Calculations on dolomite (calcium magnesium carbonate) with r2SCAN+rVV10 yield a bulk modulus of 103 GPa. As measured, it has a bulk modulus of 94.9 GPa (dolomite, ordered, single crystal, ultrasonic).

Calculations on orthorhombic LaFeC₂ (Amm2) with r2SCAN yield a bulk modulus of 129 GPa.

With r2SCAN, we obtain for YCuTe2 (P3m1) a bulk modulus of 54 GPa.

Calculations on orthorhombic ZnAl₂Se₂S₂ (Imma) with r2SCAN yield a bulk modulus of 84 GPa.

Calculations on SrPd3Zn2 (P6/mmm) with r2SCAN yield a bulk modulus of 104 GPa.

Calculations on tetragonal Sc₄CoNi₂ (I4/mmm) with r2SCAN yield a bulk modulus of 85 GPa.

Calculations on cubic Pb₇GeTe₈ (Fm3̄m) with r2SCAN+rVV10 yield a bulk modulus of 46 GPa.

With PBEsol, we obtain for orthorhombic ordered Sn₀.₅Ge₀.₅O₂ (Cmmm) a bulk modulus of 210 GPa.